DFT results

(100) TiGeO₄ surface (Imm2), film thickness 5.6 Å by DFT-PBEsol → electron affinity χ 4.05 eV
CIPSe (P3̄1c), freestanding sheet, 2-layer by PBE+D3(BJ) → electron affinity χ 4.84 eV
(110) HfGeTe₄ surface (Cmc2₁), film thickness 3.8 Å by DFT (LDA) → electron affinity χ 4.08 eV
(111) fluorite-type lead fluoride surface, film thickness 6.9 Å by DFT-HSE06 → electron affinity χ 1.82 eV
(112̄0) ordered CdS₀.₅Se₀.₅ surface (P3m1), film thickness 6.3 Å by DFT-PBE → electron affinity χ 3.99 eV
YSc5N6 (Cmmm), (010) surface, 6.8 Å film by DFT-r2SCAN → electron affinity χ 3.23 eV
(111) cubic rubidium selenide surface, film thickness 13.8 Å by PBE+D3(BJ) → electron affinity χ 1.23 eV
M'-YTaO4 (P2/c), (010) surface, 16.6 Å film by PBE0@PBE → electron affinity χ 2.44 eV
(001) TiGe₂O₆ surface (C2/c), film thickness 7.9 Å by DFT-PBEsol → electron affinity χ 6.98 eV
(112̄0) Zn₄SSe₂Te surface (P3m1), film thickness 10.2 Å by DFT-PBE → electron affinity χ 3.79 eV
(112̄0) CaV₂As₂ surface (P3̄m1), film thickness 3.9 Å by DFT-PBEsol → electron affinity χ 4.15 eV
AlH3 (R-3c), (11-20) surface, 11.2 Å film by PBEsol+D3(BJ) → electron affinity χ 4.88 eV
Ge3Si6C (Cm), (010) surface, 7.5 Å film by DFT-PBEsol → electron affinity χ 4.59 eV
(101̄0) 2H-aluminum phosphide surface, film thickness 13.4 Å by DFT-r2SCAN → electron affinity χ 3.88 eV
(010) SnPb₂Mg₃Se₆ surface (C2/m), film thickness 12.4 Å by DFT-PBE → electron affinity χ 3.51 eV
2H beta-gallium selenide, freestanding sheet, 3-layer by HSE06@PBE → electron affinity χ 3.74 eV; vs experiment: GaSe (phase not stated): electron affinity = 3.35 eV
(010) lutetium tantalate surface (Pc), film thickness 15.3 Å by DFT-PBE → electron affinity χ 3.42 eV
GeBiSbTe₄ (R3m), freestanding sheet, 1L by TPSS (remark: doubtful) → electron affinity χ 4.08 eV
ScSbSe2S, sheet by DFT (LDA) (remark: doubtful) → electron affinity χ 3.82 eV
InB2N3 (R-3c), sheet, 1 layer by HSE06@PBE → electron affinity χ 1.73 eV
alpha-bismuth selenide, freestanding sheet, 2-layer by PBE+D3 → electron affinity χ 5.18 eV
indium monoselenide (R3m), freestanding sheet, 2-layer by HSE06+D3(BJ) → electron affinity χ 4.25 eV; vs experiment: InSe (layered, R3m): electron affinity = 4.45 eV (few layers)
SiC (R-3m), (11-20) surface, 10.8 Å film by DFT-HSE06 (remark: doubtful: the step to a band edge, which was taken from another method's bands, may not hold here) → electron affinity χ 4.91 eV; vs experiment: SiC (4H, P63mc): electron affinity = 3.17 eV
(112̄0) In₂Al₃As₄Sb surface (R3m), film thickness 8.5 Å by DFT-PBE → electron affinity χ 3.95 eV
GeBi₂Se₂Te₂, neutral vacant Te site (Va_Te) (6-fold site) in a sheet, supercell size: 28 atoms by DFT-PBE (remark: doubtful) → electron affinity χ 4.94 eV
(112̄0) GeSi₅ surface (P3m1), H-capped slab of thickness 3.9 Å by DFT-PBEsol → electron affinity χ 3.00 eV
(112̄0) ordered In₀.₅Al₀.₅N surface (R3m), film thickness 8.3 Å by PBEsol+D3 → electron affinity χ 4.31 eV
(0001) α-quartz silica surface (P3₁21), film thickness 10.9 Å by DFT (LDA) → electron affinity χ 4.96 eV; vs experiment: SiO2 (amorphous): electron affinity = 0.9 eV (300 K, approximate)
CdZnSe2 (P3m1), (11-20) surface, 8.3 Å film by PW91 → electron affinity χ 4.07 eV
beta-Ge3N4 (P63/m), (0001) surface, 7.8 Å film by DFT-HSE06 → electron affinity χ 4.95 eV
galena (PbS) (Fm-3m), (001) surface, 11.8 Å film by DFT (LDA) → electron affinity χ 3.42 eV; vs experiment: PbS (Fm-3m): electron affinity = 4.6 eV (300 K)
2H-tin disulfide, freestanding sheet, 1L by optB88-vdW → electron affinity χ 5.51 eV; vs experiment: SnS2 (P-3m1): electron affinity = 4.16 eV (single crystal, 300 K, slight surface contamination, possible band bending, XPS and IPES)